rhombohedral Mg8S3Se5 (space group R3m, No. 160), arsenic replacing sulfur (site 3 of 3), 11.1% As / PBEsol / total spin magnetic moment of the cell: 1 Bohr magnetons / largest local spin magnetic moment μ_spin: 0.303 Bohr magnetons
AuCuSn2 (space group P-3m1), (10-10) surface, 7.3 Å film / r²SCAN+rVV10+SOC (remark: doubtful: it includes the strain energy of another functional's geometry) / γ_surf: 1.0 J m-2
LiCl (space group P63mc), (11-20) surface, 5.9 Å film / r²SCAN+D4 (remark: doubtful: it includes the strain energy of another functional's geometry) / γ_surf: 0.3 J m-2
trigonal AgCuClBr(11-20) surface (space group P3m1, No. 156), 4.0 Å film / PET-MAD-S 1.6+D3(BJ) (machine-learned potential) / γ_surf: 0.2 J m-2
monoclinic MgInGaSnN4 (space group Pm, No. 6) / PBE+D3(BJ) / calculated bandgap energy: 0.6 eV
CuFeCl4 (space group C2/m), sheet, 2 layers / rev-vdW-DF2 / magnetic moment per atom: 0.8 Bohr magnetons per atom
scheelite thorium orthogermanate(001) surface, 8.6 Å film / HSE06 / ionization potential (IP): 7.9 eV
wurtzite indium(III) nitride(11-20) surface, 3.6 Å film / PBE / nearest-neighbor distance averaged over all atoms: 2.073 Å / film thickness measured between the outermost atomic centers: 1.839 Å / closest atom–atom distance: 2.073 Å
PtPdGeSi (space group Pmn21) / LDA / DOS near EF (about ±0.2 eV): 0.256 states/eV per atom
triclinic H2Zn4AsPO10 (space group P1, No. 1) / PBEsol (remark: doubtful) / hole effective mass (harmonic mean over directions): 2.789 mₑ
C40 chromium disilicide(0001) surface (space group P6_222, No. 180), 4.2 Å film / PBE (remark: doubtful) / γ_surf: 1.9 J m-2
monoclinic Ga3AlAs4 (space group Pm, No. 6) / r²SCAN+D3(BJ) / hole effective mass (harmonic mean over directions): 0.188 mₑ
hafnium silicon telluride, iodine replacing tellurium in a sheet, under +0.5% of biaxial strain in its plane, 1 in 8 / rev-vdW-DF2 (remark: doubtful: it includes the strain energy of another functional's geometry) / substitution energy: -0.1 eV
NbSnS4, two-dimensional structure / PET-MAD-S 1.6 (machine-learned potential) / average in-plane Young's modulus of the sheet: 61.24 N/m
orthorhombic TiNbO4 (space group Pmma, No. 51), zirconium replacing titanium, 1 in 4 / PBEsol / DOS near EF (about ±0.4 eV): 0.585 states/eV per atom
dolomite-type BaB2TiO6 (space group R-3, No. 148) / r2SCAN / lattice constant a: 5.044 Å / length of lattice vector c: 16.40 Å [lab value: a = 5.021, c = 16.384 Å (diffraction)]
MgCdZn2O4 (space group Pm), neutral Cd-on-Mg antisite, 32-atom cell / HSE06@PBE / calculated largest energy gap near the Fermi level: 2.182 eV / calculated E_gap (HOMO-LUMO): 2.182 eV
rhombohedral HfTaCN (space group R3m, No. 160), neutral vacant nitrogen site, 28-atom cell, from the pure elements / LDA / ΔEf: 3.0 eV
YScInN3 (space group Imm2) / PBE / lattice constant a: 3.337 Å / lattice parameter b: 4.735 Å / length of lattice vector c: 9.914 Å / theoretical density: 6.163 g cm⁻³ / nearest-neighbor distance averaged over all atoms: 2.304 Å / average distance between Y and its 6 nearest neighbours: 2.378 Å
trigonal NbMo2(10-10) surface (space group P-3m1, No. 164), 13.1 Å film / MS2 / calculated bandgap energy: 0.0 eV
PtPb (space group P63/mmc), (11-20) surface, 6.5 Å film / PBEsol / γ_surf: 0.9 J m-2
chalcopyrite AgInS2 (space group I-42d) / SevenNet-0 (machine-learned potential) / E_f: -0.4 eV atom⁻¹
monoclinic TiPdSi2(100) surface (space group P2_1/m, No. 11), 9.7 Å film / PBE / DOS near EF (about ±0.2 eV): 0.507 states/eV per atom
orthorhombic Pb3S2Se(010) surface (space group Immm, No. 71), 12.0 Å film / HSEsol / conduction band minimum below the vacuum level: 3.3 eV